DFT results

crystal	symmetry	system	lab value	theory	result
ε-FeSi	-	-4.5% (110) biaxial strain, out-of-plane dimension fixed	unstrained FeSi (cubic FeSi (B20), P213): smallest direct gap 0.07 eV (single crystal, 7 K, spectroscopic ellipsometry)	HSE	calculated minimum direct band gap 1.460 eV; median photon energy hν for optical transitions 4.944 eV; energy difference ΔE with respect to the unstrained lattice 99.33 meV atom⁻¹; mean in-plane stress (negative in compression) -37.33 GPa
ordered PdTe0.5Se0.5S	P1, triclinic	+1% (001) biaxial strain, out-of-plane dimension fixed	-	HSE	calculated minimum direct band gap 1.392 eV
C8H18N2O4	C2/m, monoclinic	pressure: 6 GPa	-	HSE12	calculated minimum direct band gap 6.838 eV
SbNO2F6	Cmmm, orthorhombic	pressure: 2 GPa	-	HSE06+D3	calculated minimum direct band gap 6.107 eV; median photon energy hν for optical transitions 14.09 eV